DFT results

LiGaO2 [Pna21] / PET-OMAD-S (machine-learned potential) / cell volume per atom 10.8 A^3/atom [experimental value: volume 10.75 Å³/atom (diffraction)]